Computed values

WMo₄C₅ in Amm2, No. 38, point defect W_{Mo} (q = 0) (site 2 of 2), periodic cell with 30 atoms
functional: DFT (PBEsol)
density of states within about 0.4 eV of the Fermi level: 0.204 states/eV per atom

AuCu3-type ScIn3 in Pm-3m, neutral O interstitial, 32-atom cell, In-rich
functional: DFT (PBEsol)
defect formation energy: -2.1 eV

Cd₂SeTe in P4̄m2, No. 115, point defect Sb_{Te}, 25% Sb doping
functional: DFT (LDA)
remark: doubtful
lattice constant c: 6.435 Å

ZrTiSi₄ (110) in F222, No. 22, 6.4 Å slab
functional: DFT (PBEsol)
mean distance to the nearest neighbour: 2.496 Å
distance between the film's outermost nuclei: 5.614 Å
shortest distance between two atoms: 2.430 Å

ZrTiSi2Ge2 in P2
functional: PET-OMat-S (machine-learned potential)
shear modulus (Hill average): 81.53 GPa
Young's modulus (Hill average): 198.2 GPa
Poisson's ratio (Hill average): 0.215
longitudinal speed of sound in a polycrystal: 6.264 km/s
transverse speed of sound in a polycrystal: 3.773 km/s
elastic Debye temperature: 488.4 K

3C-silicon carbide (110) in F4̄3m, No. 216, 12.3 Å layer with hydrogen surface passivation
functional: HSE06@PBE
computed band gap: 2.8 eV
measured: bulk SiC (3C, F-43m): band gap 2.4 eV (300 K)

L12 YIn₃, point defect V_{Y} (q = 0), In-rich case, periodic cell with 32 atoms
functional: DFT (r2SCAN)
remark: doubtful
defect formation energy: 0.4 eV

Li₂AgSb in Cmcm, No. 63
functional: DFT (PBE)
bulk modulus: 32 GPa

molybdenum digermanide (MoGe₂) in Pnma, No. 62, (100) surface plane, 9.5 Å slab
functional: DFT (PBE)
work function: 4.7 eV

InGaPSb in R3m, (11-20) surface, 4.3 Å film
functional: DFT (LDA)
electron affinity: 3.8 eV

HfZrGe₂O₈ in P2, No. 3
functional: DFT (PBEsol)
static permittivity: 15

Li3AuS2 in Ibam
functional: DFT (PBEsol)
lattice constant a: 5.747 Å
lattice constant b: 11.23 Å
lattice constant c: 6.285 Å
density: 4.614 g/cm³
mean distance to the nearest neighbour: 2.408 Å
shortest distance between two atoms: 2.328 Å
measured: a = 5.769, b = 11.287, c = 6.281 Å (153 K, diffraction, on the paper's own axes)